DFT results

* Fe3GaZn2 in P4/mmm, no. 123: HSE06 largest spin moment on one atom 3.150 μB
* Ba5V5O14 in P-3m1, no. 164, at a pressure of 8 GPa: HSE06 (remark: doubtful) largest spin moment on one atom 2.144 μB
* C10H24Cu2N4O8 in P-1, no. 2, at a pressure of 2 GPa: r²SCAN+D3(BJ)+SOC (remark: not the ground state) largest spin moment on one atom 0.607 μB, largest orbital moment on one atom, in size 0.043 μB
* MnGa2PO8 in Cmmm, no. 65: HSE06 largest spin moment on one atom 2.709 μB
* Cr2CdC in Cm, no. 8, all spins aligned parallel: rVV10 (remark: doubtful) largest spin moment on one atom 0.079 μB
* NaLi2MoO4 in I-4, no. 82: HSE06 largest spin moment on one atom 0.733 μB, median energy of the optical transitions 8.952 eV
* Cr4Zn2CP in P-3m1, no. 164: LDA (remark: doubtful) largest spin moment on one atom 0.000 μB
* CrAsSe in Pca21, no. 29, ↑↓↑↓ spin order: PBEsol largest spin moment on one atom 2.796 μB, energy relative to the parallel start 132.2 meV per Cr atom
* alpha-MnSO4: r2SCAN largest spin moment on one atom 4.204 μB; vs experiment: ordered moment 4.8 μB (orthorhombic, for Mn, 4.2 K)
* Ba2Fe13O22 in Cmce: N12-SX largest spin moment on one atom 4.166 μB
* LaMnGe in Pmmn, no. 59, ↑↓↑↓ spin order: HISS largest spin moment on one atom 4.051 μB; vs experiment: LaMnGe (P4/nmm): ordered moment 3.58 μB (for Mn, 2 K, neutron powder diffraction)
* VSn2TaO8 in Immm, no. 71: HSEsol largest spin moment on one atom 1.652 μB
* FeO in P63mc, no. 186, fixed CoO cell: r2SCAN largest spin moment on one atom 3.324 μB; vs experiment: FeO (Fm-3m): ordered moment 4.03 μB (for Fe, for the composition Fe₀.₉₉O, at 8 K, by neutron diffraction, on a powder)
* EuCu9Sn4 in I4/mcm: PBE+U largest spin moment on one atom 6.730 μB
* Li14Mn2O9 in P-3, no. 147, +1% biaxial strain parallel to (0001): AM05 largest spin moment on one atom 4.124 μB
* RbCr5S8 in C2/m, no. 12, +1% biaxial strain parallel to (001): AM05 largest spin moment on one atom 3.085 μB
* IrPO2F6 in Cmmm, no. 65: r²SCAN+D3(BJ) largest spin moment on one atom 1.282 μB
* MgMnSe2 in P-4m2, no. 115: TPSSh largest spin moment on one atom 4.431 μB
* Mn3IrRhSe8 in Cm, no. 8, at a pressure of 2 GPa: HSE12s (remark: not the ground state) largest spin moment on one atom 4.408 μB
* CeAg3Sb2 in P-3m1, no. 164: PBEsol largest spin moment on one atom 0.865 μB
* NiCN2 in Cmcm, no. 63: PBEsol+SOC largest spin moment on one atom 0.992 μB, largest orbital moment on one atom, in size 0.081 μB
* KCrS2O8 in P-3: PBEsol+U largest spin moment on one atom 2.891 μB
* TiV3C2N2 in P-6m2, no. 187: HSE06 largest spin moment on one atom 1.070 μB
* Rb2MnH4 in I4/mmm: BEEF-vdW (remark: not the ground state; doubtful: it relaxed to a cell whose proportions differ from the given one's by over 8%) largest spin moment on one atom 4.393 μB